* Si₂C₃ (No. 160), under 12 GPa pressure: non-SCC DFTB (tight binding) volume per atom 9.9 Å³ per atom
* Na₂Pt (No. 194): PBEsol C44 6.00 GPa, ν_VRH 0.357, polycrystalline longitudinal elastic wave velocity v_l 2.711 km/s, polycrystalline shear wave velocity 1.277 km/s, θ_D from the mean sound velocity 156.1 K
* In₃AlN₄ (No. 6), +1% strain applied along the [100] axis: GFN1-xTB (tight binding) strain energy per atom 0.545 meV/atom, uniaxial stress (+ tensile, − compressive) 1.105 GPa
* Pb₂HfTiO₆ (No. 99): GW (G0W0@PBEsol) calculated band gap 3.01 eV
* Sc₃GaO₆ (No. 155), ordered, space group R32, 50% unlike pairs: MACE-MPA-0 (machine-learned potential) energy relative to the ordered R3 structure 7.062 meV/atom
* 2H-SnS₂: HSE06 calculated band gap 1.89 eV; vs measured: band gap 2.28 eV (single crystal, XPS and inverse photoemission)
* Pd₃Cu₃Sn₂ (No. 166), under 4 GPa pressure: r²SCAN a 4.337 Å, c lattice constant 21.65 Å, D_calc 10.56 g/cm^3, average nearest-neighbor distance ⟨d_NN⟩ 2.628 Å
* PbO-type FeTe: LDA (remark: without LO-TO splitting) top zone-centre optical mode 281 cm-1
* Bi₃SbTe₆, 2D sheet, in-plane ε_xx = ε_yy = +0.5%: LDA CBM depth below vacuum 4.47 eV
* Cd5HgSe6 (Cm), +2.4% uniaxial strain along [100], other dimensions held: SevenNet-l3i5+D3(BJ) (machine-learned potential) strain energy per atom 3.542 meV/atom, uniaxial stress (+ tensile, − compressive) 1.614 GPa
* CdZnS₂ (No. 156): GW (G0W0@PBE) calculated band gap 2.25 eV
* La₂CuS₄ (No. 139): PBEsol formation energy from the elements -1.61 eV atom⁻¹
* wurtzite HgS, wurtzite input cell: r²SCAN Voigt–Reuss–Hill shear modulus 14.60 GPa, Hill Young's modulus E_H 40.42 GPa, C11 78.84 GPa, C12 51.38 GPa, C13 42.85 GPa, C33 90.10 GPa
* PdSe (No. 194), +2% strain applied along the [0001] axis: r²SCAN ⟨v_F⟩ 4.343 10⁵ m/s, strain energy per atom 1.937 meV/atom, uniaxial stress (+ tensile, − compressive) 1.698 GPa
* HgPbSe₂ (No. 156): RPBE lowest ω_opt(Γ) (< 0 if imaginary) 15.98 cm-1
* cubic SrTiO₃: LDA (remark: without LO-TO splitting) top zone-centre optical mode 559 cm-1; vs measured: highest zone-centre phonon 544 cm⁻¹ (cubic perovskite, single crystal, 300 K, infrared ellipsometry)